Simulation summary

TPSS run on Al2NP (R3m) (remark: doubtful: it includes the strain energy of another functional's geometry) finished: ΔE_f = -0.71 eV/atom
WC run on InGa₃O₆ (R3, rhombohedral), +2% biaxial strain in the (0001) plane finished: harmonic average of the effective mass of holes over crystal directions = 1.843 m0
r²SCAN run on RbNaSe (F4̄3m, cubic) finished: ΔE_f = -1.15 eV/atom
rev-vdW-DF2 run on AlW2 (Fmmm) finished: calculated bandgap energy = 0.00 eV
GGA-PBEsol run on InGaN2 (P-4m2), +1% biaxial strain in the (001) plane finished: volume per atom = 13.4 Å^3/atom
GGA-PBEsol run on Y₂Sc₄InN₇ (I4mm, tetragonal), +2.25% shear strain between [100] and [001] finished: strain energy per atom = 2.586 meV per atom, tangential stress = 2.981 GPa
PET-OMat-S (machine-learned potential) run on hafnium disulphide (Fd3̄m, cubic) (remark: without LO-TO splitting) finished: highest-frequency Γ mode without LO–TO splitting = 326 1/cm; vs expt.: HfS2 (1T, P-3m1): highest zone-centre phonon 340.2 cm⁻¹ (300 K, Raman scattering)
SevenNet-l3i5 (machine-learned potential) run on Zn2GaAl3O8 (Cm) (remark: without LO-TO splitting) finished: highest-frequency Γ mode without LO–TO splitting = 790 1/cm
PET-MAD-S 1.6 (machine-learned potential) run on Rb3Ca2Cl7 (I4/mmm), +2% biaxial strain in the (110) plane finished: strain energy per atom = 2.691 meV per atom, average in-plane stress (tensile positive) = 0.651 GPa
rev-vdW-DF2 run on Cd₂Bi₂Te₅ (P3̄m1, trigonal) (remark: doubtful) finished: density of states within about 0.2 eV of the Fermi energy = 0.092 states/eV per atom
GGA-PBEsol run on SnGe₂O₆ (C222, orthorhombic) (remark: without LO-TO splitting) finished: highest-frequency Γ mode without LO–TO splitting = 999 1/cm
GGA-PBEsol run on TiCoBi (F4̄3m, cubic) finished: elastic stiffness coefficient c44 = 48.39 GPa, Poisson's ratio (Voigt–Reuss–Hill average) = 0.310, polycrystalline P-wave velocity = 4.674 km s⁻¹, isotropic aggregate V_S = 2.451 km s⁻¹, θ_D^el = 314.1 K
revTPSS run on TlReS4 (I41/amd), at 3 GPa finished: calculated bandgap energy = 0.43 eV
GGA-PBE run on calcite-type cadmium(II) carbonate, -1.2% biaxial strain in the (10-10) plane (remark: without LO-TO splitting) finished: highest-frequency Γ mode without LO–TO splitting = 1362 1/cm; vs expt.: unstrained CdCO3 (R-3c): highest zone-centre phonon 1393 cm⁻¹ (powder, Raman at ambient conditions)
GGA-PBE run on In₄Te₃S (Cmmm, orthorhombic), -0.8% biaxial strain in the (001) plane finished: maximum first-shell bond length around indium = 3.683 angstrom, strain component in the direction normal to (001) = 0.544 %
HSE run on strontium titanium oxide (Amm2, orthorhombic) finished: calculated smallest direct gap = 3.702 eV; vs expt.: SrTiO3 (Pm-3m): smallest direct gap 3.74 eV (photoelectrolysis quantum efficiency)
MACE-MPA-0 (machine-learned potential) run on Ag₂PbHfO₄ (P3̄m1, trigonal) finished: Voigt–Reuss–Hill shear modulus = 16.90 GPa, VRH Young's modulus = 47.93 GPa, elastic stiffness coefficient c11 = 140.3 GPa, elastic stiffness coefficient c12 = 64.25 GPa, elastic stiffness coefficient c13 = 77.70 GPa, elastic stiffness coefficient c33 = 169.1 GPa
GGA-PBEsol run on Sr₂GaNbO₆ (P4/mmm, tetragonal) (remark: doubtful) finished: CBM effective mass = 0.40 m0
MACE-MPA-0 (machine-learned potential) run on MnZrO₃ (R3c, rhombohedral) finished: K_0 = 162 GPa
PET-OMat-S (machine-learned potential) run on fluorite-type AuGa₂ finished: Voigt–Reuss–Hill shear modulus = 18.34 GPa, VRH Young's modulus = 51.19 GPa, elastic stiffness coefficient c11 = 95.48 GPa, elastic stiffness coefficient c12 = 75.13 GPa, elastic stiffness coefficient c44 = 27.18 GPa, Poisson's ratio (Voigt–Reuss–Hill average) = 0.396
r²SCAN run on Ge₂Si (I4/mmm, tetragonal) finished: volume per atom = 19.0 Å^3/atom
r²SCAN run on NbWTiS₆, 2D form finished: density of states within about 0.2 eV of the Fermi energy = 0.445 states/eV per atom
GGA-PBE run on manganese(II) telluride (Fm3̄m, cubic) (remark: not the ground state) finished: volume per atom = 23.4 Å^3/atom; vs expt.: MnTe (P63/mmc): volume 26.62 Å³/atom (diffraction)
r²SCAN run on In4GaAsSb4 (R-3m), at 1 GPa finished: calculated bandgap energy = 0.00 eV
GGA-PBE run on magnesium aluminum oxide (Imma, orthorhombic), +1.2% biaxial strain in the (010) plane (remark: without LO-TO splitting) finished: highest-frequency Γ mode without LO–TO splitting = 723 1/cm; vs expt.: unstrained MgAl2O4 (cubic spinel, Fd-3m): highest zone-centre phonon 782 cm⁻¹ (single crystal, Raman spectroscopy)
vdW-DF-C09 run on Mo₂Fe (Fmmm, orthorhombic), +2% uniaxial strain along [001] finished: density of states within about 0.2 eV of the Fermi energy = 0.689 states/eV per atom, mean Fermi velocity ⟨v_F⟩ = 5.274 10⁵ m/s, DOS spin polarization near E_F = 7.34 %, largest atomic spin magnetic moment = 2.260 μ_B
HSE03 run on kieserite-type MgH₂SeO₅ finished: calculated bandgap energy = 5.42 eV
MACE-MPA-0 (machine-learned potential) run on Ga₂BAs₃ (P3m1, trigonal), -1% biaxial strain in the (0001) plane finished: wavenumber of the lowest-lying optical phonon at the Brillouin zone centre (negative if imaginary) = 56.94 1/cm
rev-vdW-DF2 run on WMo3Se2Te6 (P3m1), +3% uniaxial strain along [1-100] finished: lattice constant a = 3.550 angstrom, lattice constant c = 27.43 angstrom, D_calc = 7.880 g cm⁻³, average nearest-neighbor distance ⟨d_NN⟩ = 2.674 angstrom, shortest Te–X distance (X in the first shell) = 2.720 angstrom, maximum first-shell bond length around tellurium = 2.754 angstrom
SCAN run on Ta₂WMoP₄ (Pmm2, orthorhombic), -0.5% uniaxial strain along [100] finished: density of states within about 0.2 eV of the Fermi energy = 0.426 states/eV per atom
GGA-PBE run on C14 ZrMn₂ finished: magnetic moment per atom = 0.36 μB/atom
PET-MAD-S 1.6 (machine-learned potential) run on KInTe₂ (I4/mcm, tetragonal), +4.5% biaxial strain in the (110) plane finished: strain energy per atom = 18.61 meV per atom, average in-plane stress (tensile positive) = 1.765 GPa